{"formula": "L10 iron platinum", "observed": "net moment = 1.7 μB/atom", "xc": "SCAN+rVV10", "net spin moment [μB/atom]": 1.7}
{"formula": "C10H24N2NiO6", "sg": "C2", "case": "at 4 GPa", "xc": "optB86b-vdW+U", "net spin moment [μB/atom]": 0.0}
{"formula": "AcMnTeO6", "sg": "P-31c", "xc": "BEEF-vdW", "net spin moment [μB/atom]": 0.4}
{"formula": "VMnNaF6", "sg": "P312", "xc": "r2SCAN", "net spin moment [μB/atom]": 0.8}
{"formula": "IrCo4Ag", "sg": "P3m1", "xc": "optB86b-vdW", "net spin moment [μB/atom]": 1.1}
{"formula": "MnCr2ZrO8", "sg": "Cm", "xc": "r2SCAN", "net spin moment [μB/atom]": 0.6}
{"formula": "ZnMn", "sg": "P4/mmm", "case": "spins up-up-down", "xc": "LDA", "net spin moment [μB/atom]": 0.4}
{"formula": "MoCs2I3Br3", "sg": "P-3m1", "case": "+1% biaxial strain in the (0001) plane", "xc": "r2SCAN", "net spin moment [μB/atom]": 0.2}